Simulation summary

With non-SCC DFTB+LJ (tight binding), we obtain for C20H14N2 (P-1, #2) (under 3 GPa pressure) (remark: doubtful) a hole mass (harmonic mean over directions) of 8.203 m_e.
Calculations on calcium scandium silver telluride (Ca2ScAgTe4) (P2/m, #10) with PBEsol yield a shear modulus (Hill average) of 22.93 GPa, a Young's modulus (Hill average) of 59.64 GPa, a Poisson's ratio (Hill average) of 0.300, a longitudinal speed of sound in a polycrystal of 3.834 km/s, a transverse speed of sound in a polycrystal of 2.048 km/s and an elastic Debye temperature of 223.7 K.
With PBEsol, we obtain for cubic silver phosphate ([001] axis strained uniaxially by -0.8%) an onset of strong absorption (10 per μm) of 3.613 eV, a reflectance at 589 nm of 15.47 %, a refractive index at 589 nm of 2.278, an extinction coefficient at 589 nm of 0.185, a refractive index at 193 nm of 1.824 and an extinction coefficient at 193 nm of 0.985. In the lab, unstrained Ag3PO4 (P-43n) shows a refractive index of 1.975 (powder, at 589 nm, grain immersion in index oils).
With PBEsol, we obtain for Ca3AsBrCl2 (P4/mmm, #123) (in the unit cell of Ca3PBrCl2) a bulk modulus of 46 GPa.